Computed values

Crystal & Symmetry & Method & Result & measured \\
\hline
Mg-Cr-Rh compound Mg₃CrRh₄ & P4/mmm & r2SCAN & principal EFG component Vzz at the Cr site -1.19 ×10²¹ V/m²; EFG asymmetry (Cr) 0.40; magnitude of the Cr quadrupole coupling constant 4.32 MHz; maximum chromium nuclear quadrupole resonance (NQR) frequency 2.22 MHz & - \\
LaAlO3 & I4/mcm & r2SCAN & principal EFG component Vzz at the La site -4.43 ×10²¹ V/m²; EFG asymmetry (La) 0.00; magnitude of the La quadrupole coupling constant 22.1 MHz; maximum lanthanum nuclear quadrupole resonance (NQR) frequency 4.73 MHz; principal EFG component Vzz at the Al site 0.00 ×10²¹ V/m² & LaAlO3 (R-3c): quadrupole coupling = 7.1 MHz (for La, give or take 0.4, for ¹³⁹La, by nuclear magnetic resonance, on a powder) \\
scandium zinc germanide (ScZn₁₁Ge) & C2/m & r2SCAN & principal EFG component Vzz at the Sc site 1.45 ×10²¹ V/m²; EFG asymmetry (Sc) 0.27; magnitude of the Sc quadrupole coupling constant 7.72 MHz; maximum scandium nuclear quadrupole resonance (NQR) frequency 1.64 MHz; principal EFG component Vzz at the Ge site 2.14 ×10²¹ V/m²; EFG asymmetry (Ge) 0.54 & - \\
Ti-Mo-Co compound Ti₂MoCo & P4/mmm & r2SCAN & principal EFG component Vzz at the Ti site 1.34 ×10²¹ V/m²; EFG asymmetry (Ti) 0.09; magnitude of the Ti quadrupole coupling constant 8.01 MHz; maximum titanium nuclear quadrupole resonance (NQR) frequency 1.71 MHz; principal EFG component Vzz at the Mo site -4.55 ×10²¹ V/m²; EFG asymmetry (Mo) 0.00 & - \\
MgB12H12 & Cc & r2SCAN+rVV10 & principal EFG component Vzz at the Mg site 1.48 ×10²¹ V/m²; EFG asymmetry (Mg) 0.60; magnitude of the Mg quadrupole coupling constant 7.13 MHz; maximum magnesium nuclear quadrupole resonance (NQR) frequency 2.02 MHz & - \\
Y2RhZn6 & P-3m1 & r2SCAN & principal EFG component Vzz at the Y site 2.63 ×10²¹ V/m²; EFG asymmetry (Y) 0.00; principal EFG component Vzz at the Rh site 3.21 ×10²¹ V/m²; EFG asymmetry (Rh) 0.00; principal EFG component Vzz at the Zn site -3.22 ×10²¹ V/m²; EFG asymmetry (Zn) 0.13 & - \\
Mg14NiZn & Amm2 & r2SCAN & principal EFG component Vzz at the Ni site -0.49 ×10²¹ V/m²; EFG asymmetry (Ni) 0.31; magnitude of the Ni quadrupole coupling constant 1.91 MHz; maximum nickel nuclear quadrupole resonance (NQR) frequency 0.970 MHz; principal EFG component Vzz at the Zn site 0.77 ×10²¹ V/m²; EFG asymmetry (Zn) 0.61 & - \\
Ca3 O3 S4 V2 & P6₃ & r2SCAN & principal EFG component Vzz at the Ca site 2.58 ×10²¹ V/m²; EFG asymmetry (Ca) 0.28; magnitude of the Ca quadrupole coupling constant 2.54 MHz; maximum calcium nuclear quadrupole resonance (NQR) frequency 0.541 MHz; principal EFG component Vzz at the O site -2.17 ×10²¹ V/m²; EFG asymmetry (O) 0.67 & - \\
V2Pd2C & R-3m & r2SCAN & principal EFG component Vzz at the V site 0.62 ×10²¹ V/m²; EFG asymmetry (V) 0.00; magnitude of the V quadrupole coupling constant 0.776 MHz; maximum vanadium nuclear quadrupole resonance (NQR) frequency 0.166 MHz; principal EFG component Vzz at the Pd site 9.49 ×10²¹ V/m²; EFG asymmetry (Pd) 0.00 & - \\
Hg1 I1 In1 Te1 & P3m1 & r2SCAN+rVV10 & principal EFG component Vzz at the I site -3.48 ×10²¹ V/m²; EFG asymmetry (I) 0.00; magnitude of the I quadrupole coupling constant 57.8 MHz; maximum iodine nuclear quadrupole resonance (NQR) frequency 17.3 MHz & - \\
lanthanum aluminum silicide (La₃AlSi₂) & Pnma & r2SCAN & principal EFG component Vzz at the Al site -0.93 ×10²¹ V/m²; EFG asymmetry (Al) 0.24; magnitude of the Al quadrupole coupling constant 3.28 MHz; maximum aluminum nuclear quadrupole resonance (NQR) frequency 0.973 MHz & - \\
zinc vanadium oxide (ZnV₃O₈) & P2₁/m & r2SCAN+U & principal EFG component Vzz at the Zn site -8.48 ×10²¹ V/m²; EFG asymmetry (Zn) 0.56; magnitude of the Zn quadrupole coupling constant 25.0 MHz; maximum zinc nuclear quadrupole resonance (NQR) frequency 7.12 MHz & - \\
Mn1 S1 Te1 & P3m1 & r2SCAN+rVV10 & principal EFG component Vzz at the S site 0.52 ×10²¹ V/m²; EFG asymmetry (S) 0.00; magnitude of the S quadrupole coupling constant 0.865 MHz; maximum sulfur nuclear quadrupole resonance (NQR) frequency 0.432 MHz & - \\
lanthanum copper phosphide (LaCu₅P₃) & Cmcm & r2SCAN & principal EFG component Vzz at the La site 4.60 ×10²¹ V/m²; EFG asymmetry (La) 0.32; magnitude of the La quadrupole coupling constant 22.9 MHz; maximum lanthanum nuclear quadrupole resonance (NQR) frequency 4.85 MHz & - \\
Ag4 Br3 I1 & I-42m & r2SCAN+rVV10 & principal EFG component Vzz at the Ag site 0.23 ×10²¹ V/m²; EFG asymmetry (Ag) 0.74; principal EFG component Vzz at the I site 0.59 ×10²¹ V/m²; EFG asymmetry (I) 0.00; magnitude of the I quadrupole coupling constant 9.83 MHz; maximum iodine nuclear quadrupole resonance (NQR) frequency 2.95 MHz & - \\
silver tin telluride (AgSn₄Te₅) & I4/mmm & r2SCAN+rVV10 & principal EFG component Vzz at the Ag site 1.13 ×10²¹ V/m²; EFG asymmetry (Ag) 0.00 & - \\